Computed values

## silver gallium oxide (AgGaO2) (P4/mmm, #123)
PBE+D3(BJ) results
volume: 13 Å³ per atom
measured: AgGaO2 (Pna21): volume = 13.59 Å³/atom (293 K, diffraction)

## ScNbInC (P-6m2)
PET-OMat-S (machine-learned potential) results
volume: 17 Å³ per atom

## Ni6PtMn (P4/mmm, #123)
DFT (PBEsol) results
volume: 11 Å³ per atom

## BiAgGe2P4 (I-4, #82), -1% biaxial strain parallel to (001)
DFT (PBE) results
volume: 24 Å³ per atom

## ZnPbSSe (P3m1, #156), pressurized to 6 GPa
PET-OMat-S (machine-learned potential) results
volume: 26 Å³ per atom

## Al2Ga2PSb3 (Pm, #6), +2.25% biaxial strain parallel to (001)
DFT (PBEsol) results
volume: 27 Å³ per atom

## SnNi5Pr (P63/mmc, #194)
DFT (PBE) results
volume: 15 Å³ per atom

## Mg3Cd3SSe5 (P3m1, #156)
SevenNet-l3i5+D3(BJ) (machine-learned potential) results
volume: 27 Å³ per atom

## V2Ta2C3Si (R3m, #160)
DFT (LDA) results
volume: 11 Å³ per atom

## cubic lead titanate (Pm-3m, #221)
PBE+U results
volume: 13 Å³ per atom
measured: PbTiO3 (P4mm): volume = 12.68 Å³/atom (298 K, diffraction)

## InPd2Ni (F-43m, #216), pressurized to 6 GPa
DFT (PBEsol) results
volume: 14 Å³ per atom

## PbZrSr2O6 (Amm2, #38)
DFT (r2SCAN) results
volume: 15 Å³ per atom